DFT results

SnGeSeTe (R3m) by DFT (LDA) -> computed band gap 0.29 eV
Pb5CdTe6 (C2/m) by DFT-PBEsol -> computed band gap 0.26 eV
MoReS4 (P-3m1), external pressure of 2 GPa by rev-vdW-DF2 -> computed band gap 0.00 eV
Ge4SSe2Te (Pm), +2% (001) biaxial strain, out-of-plane dimension fixed by HSE06@PBE -> computed band gap 1.27 eV
Y3TaO7 (C2221), +1% uniaxial strain along [010] by DFT-PBEsol -> computed band gap 3.47 eV
19H-SiC (P3m1), +1% (10-10) biaxial strain, out-of-plane dimension fixed by HSE06@PBE -> computed band gap 2.80 eV [lab value: unstrained SiC (phase not stated): band gap 3.2 eV]
CdHgZn2S4 (Cm), (010)-plane biaxial strain: -2.4% by PBE0@PBE -> computed band gap 2.62 eV
ZrSiO4 (P2) by DFT-PBE -> computed band gap 4.91 eV [lab value: ZrSiO4 (body-centred tetragonal, I41/amd): band gap 6.5 eV (approximate experimental value)]
GeSb2Se4, sheet by SCAN -> computed band gap 0.21 eV
Sr2ZrSnO6 (Fm-3m), cell parameters taken from Ba2ZrSnO6 by B3LYP -> computed band gap 5.91 eV
Mo2Ru3 (P-3m1), external pressure of 10 GPa by DFT-PBE -> computed band gap 0.00 eV
HfSe2, two-dimensional structure by DFT-PBEsol -> computed band gap 0.56 eV
Sb2S3, sheet, +2.4% uniaxial strain along a shortest lattice vector by HSE06@PBE -> computed band gap 1.09 eV
Zn2In2S5 (P-3m1) by PBE+D3(BJ) -> computed band gap 0.18 eV [lab value: Zn2In2S5 (hexagonal): optical gap 2.65 eV (77 K, fundamental absorption edge)]
NbW2Ge3Si3 (I4mm), (100)-plane biaxial strain: +1% by DFT-r2SCAN -> computed band gap 0.00 eV
ordered SnSe0.5Te0.5 (P4/mmm), external pressure of 1.5 GPa by DFT-HSE06 -> computed band gap 0.00 eV
Gd2O2Se (P-3m1), +1.5% uniaxial strain along [0001], other dimensions held by SCAN -> computed band gap 2.03 eV [lab value: Gd2O2Se (P-3m1): optical gap 3.6 eV (roughly, at an unstated temperature, on a powder)]
NbB2 (P6/mmm), on the lattice of ZrB2 by DFT-PBEsol -> computed band gap 0.00 eV [lab value: unstrained NbB2 (AlB2 type, P6/mmm): band gap 0 eV (a metal, no gap)]
InGaO3 (Cm), uniaxial [010] strain of -1% by HSEsol -> computed band gap 2.74 eV [lab value: unstrained InGaO3 (β-Ga2O3 type, C2/m): band gap 3.3 eV (approximate)]
GaAlO3 (R3c) by SCAN -> computed band gap 4.24 eV [lab value: GaAlO3 (alloy, R-3c): band gap 6.45 eV (film, XPS energy-loss onset)]
YSc4GaN6 (P4mm), +2% uniaxial strain along [001] by DFT-PBEsol (remark: doubtful: the gap is so narrow that the bands may be crossed or inverted) -> computed band gap 0.02 eV
RuRh (P3m1), cell parameters taken from RuCo by DFT-PBE -> computed band gap 0.00 eV
Sc2AlN3 (C2/m) by DFT-HSE06 -> computed band gap 1.63 eV
NaCl, +2% strain along the [001] axis, no transverse cell relaxation by HSE06@PBE -> computed band gap 6.40 eV [lab value: unstrained NaCl (Fm-3m): band gap 8.6 eV (298 K)]